{"formula": "GaAl4N5", "sg": "Imm2", "xc": "PET-OMAD-S (machine-learned potential)", "formation energy [eV per atom]": -1.3}
{"formula": "Na2LiRhH6", "sg": "P-3m1", "xc": "PBEsol", "formation energy [eV per atom]": -0.4}
{"formula": "Co2AgAl3", "sg": "P3m1", "xc": "SevenNet-0 (machine-learned potential)", "formation energy [eV per atom]": 0.0}
{"formula": "SrTa2Nb2O11", "sg": "Cm", "xc": "PBEsol", "formation energy [eV per atom]": -2.9}
{"formula": "CO (carbon monoxide)", "sg": "Fm-3m", "xc": "LDA", "formation energy [eV per atom]": 2.2}
{"formula": "V2CoGa", "sg": "Immm", "xc": "vdW-DF2", "formation energy [eV per atom]": -0.1}
{"formula": "Ga8N4P2SbAs", "sg": "Cm", "xc": "r2SCAN", "formation energy [eV per atom]": -0.2}
{"formula": "ZrTi3Se8", "sg": "R-3m", "xc": "r2SCAN+rVV10", "formation energy [eV per atom]": -1.4}
{"formula": "MnRh3Al2", "sg": "P4/mmm", "xc": "PBEsol", "remark": "not the ground state", "formation energy [eV per atom]": -0.8}
{"formula": "In3GaTeSe3", "sg": "Pm", "case": "Pm order with 33% unlike pairs", "xc": "rev-vdW-DF2", "formation energy [eV per atom]": -0.4}
{"formula": "In4SnSe4", "sg": "Pa-3", "xc": "r2SCAN", "formation energy [eV per atom]": -0.6}
{"formula": "TiRuAl", "sg": "Amm2", "xc": "PBEsol", "formation energy [eV per atom]": -0.4}
{"formula": "cadmoselite (cadmium(II) selenide)", "xc": "SCAN+rVV10", "formation energy [eV per atom]": -0.7, "experiment": "formation enthalpy = -32.6 kcal/mol (300 K)"}
{"formula": "Cd2Hg4S3Se3", "sg": "P3m1", "xc": "r2SCAN", "formation energy [eV per atom]": -0.4}
{"formula": "MgTaO2", "sg": "C2/m", "xc": "RPA@r2SCAN", "formation energy [eV per atom]": -2.3}
{"formula": "Ca5Au4Ga", "sg": "P4/mmm", "xc": "HSE06", "remark": "doubtful: it includes the strain energy of another functional's geometry", "formation energy [eV per atom]": -0.7}
{"formula": "Fe3Mn2Pt4Au3", "sg": "P2/m", "xc": "r2SCAN", "remark": "doubtful: it includes the strain energy of another functional's geometry", "formation energy [eV per atom]": -0.2}
{"formula": "Mg10SeSTe8", "sg": "C222", "xc": "PBEsol", "formation energy [eV per atom]": -0.9}
{"formula": "V3SnO8", "sg": "P2", "xc": "PBEsol", "formation energy [eV per atom]": -2.2}
{"formula": "SrPb3Po4", "sg": "Pm-3m", "xc": "vdW-DF-C09", "formation energy [eV per atom]": -0.6}
{"formula": "CuAlSnSe4", "sg": "I-4", "xc": "PET-MAD-S 1.6 (machine-learned potential)", "formation energy [eV per atom]": -0.6}
{"formula": "Sc3Y2Al2N7", "sg": "R3m", "xc": "vdW-DF2", "remark": "doubtful: it includes the strain energy of another functional's geometry", "formation energy [eV per atom]": -1.6}
{"formula": "TaZr3SnO10", "sg": "R3m", "xc": "PBEsol", "formation energy [eV per atom]": -3.0}
{"formula": "NbRhCu2Ni2", "sg": "Imm2", "xc": "optB88-vdW", "remark": "doubtful: it includes the strain energy of another functional's geometry", "formation energy [eV per atom]": -0.2}
{"formula": "MgHg3TeSe3", "sg": "Cm", "xc": "PET-OMAD-S (machine-learned potential)", "formation energy [eV per atom]": -0.4}
{"formula": "Pb3Cl4Br2", "sg": "P-3m1", "xc": "r2SCAN+rVV10", "formation energy [eV per atom]": -1.3}
{"formula": "MgSnBi2", "sg": "I-42d", "xc": "TPSS", "formation energy [eV per atom]": 0.0}
{"formula": "BaAgP", "sg": "P6_3/mmc", "xc": "RPA@r2SCAN", "remark": "doubtful: it includes the strain energy of another functional's geometry", "formation energy [eV per atom]": -0.8}
{"formula": "NdRh2Cd", "sg": "Pmma", "xc": "PBEsol", "formation energy [eV per atom]": -0.4}
{"formula": "LaLuCu2O4", "sg": "P-3m1", "xc": "r2SCAN", "formation energy [eV per atom]": -2.5}
{"formula": "Pb4S3Se", "sg": "Pmm2", "xc": "PET-OMat-S (machine-learned potential)", "remark": "doubtful: it includes the strain energy of another functional's geometry", "formation energy [eV per atom]": -0.5}
{"formula": "CoSi2 (cobalt disilicide)", "sg": "P6/mmm", "xc": "revTPSS", "remark": "doubtful: it includes the strain energy of another functional's geometry", "formation energy [eV per atom]": 0.2, "experiment": "CoSi2 (Fm-3m): formation enthalpy = -98.7 kJ/mol (powder, 298 K, Knudsen effusion mass spectrometry)"}